Within PET-MAD-S 1.6 (machine-learned potential), the barium zirconium titanium oxide Ba3ZrTi2O9 (No. 25) (external pressure of 16 GPa) is found to have an average volume per atom of 12.4 Å3/atom. Within MACE-MPA-0+D3(BJ) (machine-learned potential), the copper indium gallium oxide Cu2InGaO4 (No. 164) (-1.2% isotropic strain within the (0001) plane) is found to have an average volume per atom of 12.4 Å3/atom. SrTiO3 (R3m) was studied in PBEsol, where its average volume per atom equals 11.8 Å3/atom. As measured, SrTiO3 (Pm-3m) has a volume of 11.91 Å³/atom (diffraction). the lanthanum rhodium germanide LaRhGe3 (No. 107) (+2% isotropic strain within the (001) plane) was studied in PBE, where its average volume per atom equals 20.7 Å3/atom. Within r2SCAN, Ca4Bi2PN (No. 38) is found to have an average volume per atom of 26.5 Å3/atom. Within revPBE, GeSi2O6 (No. 21) is found to have an average volume per atom of 15.0 Å3/atom. Sr2Fe2OS2F2 (No. 139) (uniaxial strain ε = +1% along [100]) was studied in PBE, where its average volume per atom equals 16.5 Å3/atom. When unstrained Sr2Fe2OS2F2 (I4/mmm) is measured, the volume is 16.32 Å³/atom (293 K, diffraction). Within PBEsol, the indium gallium aluminum nitride InGaAl2N4 (No. 156) is found to have an average volume per atom of 11.9 Å3/atom. the indium gallium nitride InGa5N6 (No. 8) was studied in GFN1-xTB (tight binding), where its average volume per atom equals 13.6 Å3/atom. SbAlO3 (No. 99) (external pressure of 2 GPa) was studied in LDA, where its average volume per atom equals 10.9 Å3/atom. zeta′-Au5Sn was studied in MACE-MPA-0 (machine-learned potential), where its average volume per atom equals 19.0 Å3/atom. Experiment gives Au5Sn (R32) a volume of 17.88 Å³/atom (diffraction). Within LDA, the lanthanum cobalt arsenide LaCo2As2 (No. 139) (-1.5% isotropic strain within the (001) plane) is found to have an average volume per atom of 16.3 Å3/atom. When unstrained LaCo2As2 (I4/mmm) is measured, the volume is 17.21 Å³/atom (298 K, diffraction). Within RPBE, the lithium silver fluoride LiAgF2 (No. 166) is found to have an average volume per atom of 13.7 Å3/atom. Ge3SSeTe (No. 156) was studied in PET-OMat-S (machine-learned potential), where its average volume per atom equals 24.4 Å3/atom. Within optB88-vdW, the lead zinc telluride PbZn3Te4 (No. 156) is found to have an average volume per atom of 33.9 Å3/atom. Within PET-OMAD-S (machine-learned potential), RuCoIr2Si8 (P2/m) (at 2.5 GPa) is found to have an average volume per atom of 14.2 Å3/atom.